Ge3C [R3m], 12 GPa
functional: DFT (LDA)
V/N: 14.7 Å³/atom

LaTaO4 [I-4m2], under uniaxial strain of -0.5% in the [110] direction
functional: DFT-PBEsol
V/N: 16.0 Å³/atom
observed: unstrained LaTaO4 (Cmc21): volume 13.63 Å³/atom (diffraction)

VCo4Ni3Al18 [Cm]
functional: DFT-PBE
V/N: 14.3 Å³/atom

Na2SnTeO6 [R-3]
functional: PET-OMat-S+D3(BJ) (machine-learned potential)
V/N: 11.8 Å³/atom
observed: Na2SnTeO6 (P21/c): volume 11.35 Å³/atom (diffraction)

Cs2AuGaCl6 [Fm-3m]
functional: PW91
V/N: 28.0 Å³/atom

NbSiC2 [Pm], (001)-plane biaxial strain: +1.2%
functional: PET-OMAD-S (machine-learned potential)
V/N: 12.0 Å³/atom

Mo2Ru3 [P-3m1]
functional: SevenNet-0 (machine-learned potential)
V/N: 14.8 Å³/atom

Y2GaN3 [I4/mmm]
functional: WC
V/N: 13.2 Å³/atom

Hf2NbCr2C5 [R3m], spins ferromagnetic
functional: DFT-PBE
V/N: 10.7 Å³/atom

Cu3AsSe4 [I-42m], under uniaxial strain of +1.5% in the [100] direction
functional: DFT-PBE
V/N: 22.3 Å³/atom

NiIn2Bi2 [I4mm]
functional: DFT (LDA)
V/N: 23.4 Å³/atom

ordered Ge2.5Si0.5N4 [F-43m], (111)-plane biaxial strain: +2%
functional: DFT-PBE
V/N: 10.3 Å³/atom

WMo6C7 [P-6m2]
functional: DFT-r2SCAN
V/N: 10.4 Å³/atom

Al5GaSb6 [P31m]
functional: PET-MAD-S 1.6 (machine-learned potential)
V/N: 29.4 Å³/atom

NbSi5C6 [P3m1], -0.8% biaxial strain in the (0001) plane
functional: DFT-r2SCAN
V/N: 10.8 Å³/atom

PbNbCSn [P3m1], 3 GPa
functional: DFT-PBE
V/N: 20.8 Å³/atom